First-principles data

half-Heusler BiCuMg (F-43m, No. 216), (110) face, 4.5 Å film | PBEsol | surface energy 0.7 J/m²
alpha-MoB2, (11-20) face, 4.5 Å film | PBEsol | calculated band gap 0.0 eV; vs experiment: bulk MoB2 (hexagonal, P6/mmm): band gap = 0 eV (metallic, no gap)
tetragonal intermetallic Ti2MnCo (P4/mmm, No. 123) | RPBE | magnetic moment 0.0 μB per atom
monoclinic ordered AlAs0.5P0.25Sb0.25 (Cm, No. 8) | WC | calculated band gap 0.8 eV
tetragonal YGaAl2N4 (yttrium gallium aluminum nitride) (P-42m, No. 111), neutral yttrium-site vacancy (V_Y), 32-atom cell | PBE0@PBE | calculated gap between filled and empty levels 1.840 eV | net spin moment of the cell 3 μB | largest spin moment on one atom 0.234 μB
Ti3C2Ge MAX phase | rSCAN | density of states within about 0.4 eV of the Fermi level 0.299 states/eV per atom
Cs2SnCl6 (I4/mmm) | PBEsol | calculated band gap 2.6 eV; vs experiment: Cs2SnCl6 (Fm-3m): optical gap = 4.89 eV (powder, diffuse reflectance)
orthorhombic YSc2N3 (yttrium scandium nitride) (Immm, No. 71) | HSEsol | calculated smallest direct gap 1.451 eV
orthorhombic MgSiSb2 (Pna21, No. 33), (010) face, 13.5 Å film | PBE+D3(BJ) | surface energy 0.6 J/m²
NbP (I41md), (110) surface, 5.9 Å film | r2SCAN | surface energy 2.3 J/m²
Bi2Sb2Se3Te3 (Cm) | SevenNet-l3i5+D3(BJ) (machine-learned potential) | formation energy -0.3 eV per atom
monoclinic GaAl5P2As3Sb (Cm, No. 8) | r2SCAN | calculated widest gap near the Fermi level 1.225 eV | calculated gap between filled and empty levels 1.225 eV